First-principles data

Crystal & Symmetry & System & Method & Remark & Result & measured \\
\hline
Mg$_{2}$ZnPb$_{2}$ & P2/c & - & RPBE & - & DOS within ~0.2 eV of E$_{F}$ 0.408 states/eV per atom & - \\
HfTi2VO8 & Pmmm & - & DFT (r2SCAN) & doubtful: it includes the strain energy of another functional's geometry & formation energy -3.27 eV atom⁻¹ & - \\
fluorite CdF$_{2}$ & - & biaxially strained by +2% in the (111) plane & PBE0@PBE & - & calculated bandgap 5.68 eV & unstrained CdF2 (Fm-3m): band gap = 7.8 eV (an indirect gap, at an unstated temperature) \\
CuPt-ordered InGaP$_{2}$ & - & at 3 GPa & GFN1-xTB (tight binding) & - & lowest zone-center optical phonon frequency (negative if imaginary) 47.63 cm^-1 & - \\
KPtS6I & P312 & - & DFT (PBEsol) & - & formation energy 0.05 eV atom⁻¹ & - \\
Zn2SSe & P3m1 & +1% biaxial strain in the (0001) plane, other dimensions held & PBE+D3(BJ) & - & m$_{h}$* (harmonic average over directions) 0.340 mₑ; energy difference ΔE with respect to the unstrained lattice 1.780 meV atom⁻¹; average in-plane stress (tensile positive) 1.313 GPa & - \\
CsMgBi & P4/nmm & - & PBEsol+SOC & - & bulk modulus B$_{0}$ 16 GPa & - \\
CaZrO$_{3}$ & Cm & biaxially strained by -2.4% in the (010) plane, cell otherwise fixed & DFT (PBE) & - & m$_{e}$* 1.18 mₑ & - \\
Mg2SnGeN4 & Pc & -2% uniaxial strain along [001] & DFT (PBE) & - & m$_{e}$* 0.21 mₑ & - \\
CuSbI$_{4}$ & P2/m & - & DFT (LDA) & - & lowest zone-center optical phonon frequency (negative if imaginary) 28.34 cm^-1 & - \\
BAlNSb & Pmm2 & at 9 GPa & DFT (PBEsol) & - & calculated bandgap 0.00 eV & - \\
TaTe$_{2}$ & - & 2D sheet, biaxial strain ε$_{∥}$ = +3% & DFT (PBE) & - & DOS within ~0.2 eV of E$_{F}$ 0.897 states/eV per atom; energy difference ΔE with respect to the unstrained lattice 21.33 meV atom⁻¹; mean in-plane 2D stress (positive = tensile) 2.714 N/m & - \\
Hf$_{3}$ZrSe$_{8}$ & Pmm2 & - & SevenNet-0 (machine-learned potential) & - & cell volume per atom 23.6 Å^3/atom & - \\
PbHg2ZnTe4 & P1 & - & MACE-MPA-0 (machine-learned potential) & - & formation energy -0.25 eV atom⁻¹ & - \\
Co$_{2}$CuAg & P3m1 & - & PET-OMat-S (machine-learned potential) & - & lowest zone-center optical phonon frequency (negative if imaginary) 60.79 cm^-1 & - \\
Li$_{5}$TaS$_{5}$ & C2/m & - & DFT (PBE) & - & mass density 3.097 g/cm³; average nearest-neighbor distance 2.439 Å; unit cell dimension a 12.08 Å; cell length b 4.891 Å; c-axis length 7.208 Å; angle β between the conventional lattice vectors a and c 108.8 deg & - \\